First-principles data

With HSE06 hybrid DFT, we obtain for CdZn4Se5 (I-4m2) a calculated VBM–CBM gap of 2.11 eV. Experiment gives Cd0.2Zn0.8Se (alloy, zincblende, F-43m) a band gap of 2.37 eV (film, 300 K, spectroscopic ellipsometry). Calculations on Cd2 Mg1 Te3 (Cc) with HSEsol yield a calculated VBM–CBM gap of 2.07 eV.